Task: estimate the DFT-r2SCAN result for Be3CuCo2 (P4/mmm, No. 123) (spin-unpolarized).
Answer: calculated E_gap 0.0 eV

Q: What does DFT-r2SCAN give for NbPdP (Pnma)?
A: The magnetic moment is 0.0 μB per atom.

Experiment gives CoCsO2 (Cmce) a Néel temperature of 423.7 K (by muon-spin relaxation).
Q: What does r2SCAN+U fit to orders, Monte Carlo give for CoCsO2 (Pnma, No. 62) (transition: Néel)?
A: The Néel temperature TN from a fit to the energies of magnetic orderings is 783 K.

Task: estimate the r2SCAN+rVV10 result for the (201) facet of Bi2OCl2F2 (C2/m, No. 12) (remark: perhaps lowered by a distortion).
Answer: surface energy per unit area 0.2 J/m^2